PBEsol gives Ti4AlN3 [P63/mmc] (+1% biaxial strain in the (0001) plane) (remark: without LO-TO splitting) a maximum zone-center phonon frequency (no LO-TO splitting) of 613 cm⁻¹. Experimentally, unstrained Ti4AlN3 (P63/mmc) has a highest zone-centre phonon of 596 cm⁻¹ (highest Raman-active mode, E1g, Raman spectroscopy). MACE-MPA-0 (machine-learned potential) predicts that AlP [P-6m2] has a mean atomic volume of 16.4 Å³/atom. MS2 predicts that cubic NaPbI₃ [Pm3̄m, cubic] has a ΔHf of -0.82 eV atom⁻¹. HSE06@PBE gives tetragonal ZnSnO₂ [P4mm, tetragonal] a calculated bandgap energy of 2.28 eV. PET-OMAD-S (machine-learned potential) predicts that rhombohedral BiAlO₃ has a mean atomic volume of 11.0 Å³/atom. CHGNet 0.3.0 (machine-learned potential) predicts that cubic perovskite barium iridate has a Voigt–Reuss–Hill shear modulus of 37.08 GPa, a Hill-averaged Young's modulus of 103.7 GPa, a C11 of 204.1 GPa, a C12 of 152.5 GPa, a C44 of 47.26 GPa and a polycrystalline Poisson's ratio ν (Hill average) of 0.398. revTPSS gives tetragonal Hg₆S₅Se [P4̄m2, tetragonal] a calculated bandgap energy of 0.00 eV. HSE06 predicts that anatase TiO2 [I41/amd] (+2% biaxial strain in the (001) plane) has a calculated smallest valence-to-conduction band gap at the same k-point of 3.892 eV. When unstrained TiO2 (anatase, I41/amd) is measured, the smallest direct gap is 3.5 eV. MACE-MPA-0+D3(BJ) (machine-learned potential) gives trigonal Hg₃Zn₃STe₅ [P3m1, trigonal] (remark: without LO-TO splitting) a maximum zone-center phonon frequency (no LO-TO splitting) of 258 cm⁻¹. GFN1-xTB (tight binding) gives Ge2Si3 [C2/m] (+1% biaxial strain in the (001) plane) an E_strained − E_unstrained of 1.951 meV/atom and an average of the two in-plane principal stresses (tension taken as positive) of 1.354 GPa. PET-OMAD-S (machine-learned potential) gives monoclinic Sb₄Bi₃Br₃ [C2/m, monoclinic] (external pressure of 1 GPa) a mean atomic volume of 30.5 Å³/atom. PBE0 predicts that rhombohedral BiCrO₃ (bismuth chromite) [R32, rhombohedral] (-3% [0001] uniaxial strain) has a largest on-site spin moment of 2.462 μ_B. Experiment gives unstrained BiCrO3 (C2/c) an ordered moment of 2.55 μB (for Cr, by neutron diffraction). PBEsol predicts that triclinic Ag₂CdHgAs₂S₆ [P1, triclinic] has a calculated smallest valence-to-conduction band gap at the same k-point of 1.294 eV. LDA gives orthorhombic Re₃C [Cmcm, orthorhombic] (external pressure of 6 GPa) an electronic DOS in a window of about ±0.2 eV centered on the Fermi energy of 0.291 states/eV per atom. HSE06 predicts that trigonal InGaN₂ [P3m1, trigonal] (external pressure of 6 GPa) has a calculated bandgap energy of 1.43 eV. Experimentally, In0.5Ga0.5N (alloy, wurtzite, P63mc) has a band gap of 1.75 eV (film, 295 K, optical absorption). PBEsol gives In7PAs6 [R3] (+3% biaxial strain in the (11-20) plane, other dimensions held) a mean nearest-neighbour distance of 2.647 angstrom, a smallest first-neighbour distance of indium of 2.596 angstrom and a maximum first-shell In–neighbour separation r_max of 2.701 angstrom. Tersoff (force field) predicts that trigonal GeSi₂ [P3̄m1, trigonal] (biaxial ε∥ = +2%, (0001) plane) has a mean atomic volume of 21.5 Å³/atom. MACE-MPA-0+D3(BJ) (machine-learned potential) gives trigonal Cs3Sb2Br9 [P-3m1] a mean atomic volume of 37.9 Å³/atom. Measurements on it find a volume of 37.80 Å³/atom (diffraction). r²SCAN predicts that cubic NbN (niobium nitride) [Fm3̄m, cubic] has a ΔHf of -1.15 eV atom⁻¹. Measurements on NbN (phase not stated) find a formation enthalpy of -59 kcal/mol, or -1.28 eV/atom (298 K). PBEsol predicts that Zr4Al3C6 [P63/mmc] (+2% uniaxial strain along [11-20]) has a mean atomic volume of 12.3 Å³/atom. PBEsol gives monoclinic CuCr₂O₃ [C2/m, monoclinic] (with the lattice vectors of CuNi₂O₃) a calculated bandgap energy of 0.00 eV. PBE gives yavapaiite-type BaGeP₂O₈ (-1% [100] uniaxial strain) an electron band mass of 0.65 m₀. PET-OMat-S (machine-learned potential) gives ZnSiPSb [Pmm2] (remark: without LO-TO splitting) a maximum zone-center phonon frequency (no LO-TO splitting) of 389 cm⁻¹. EAM (force field) gives WAg3 [I4/mmm] (remark: doubtful: it relaxed to a cell whose proportions differ from the given one's by over 8%) a B0 of 126 GPa.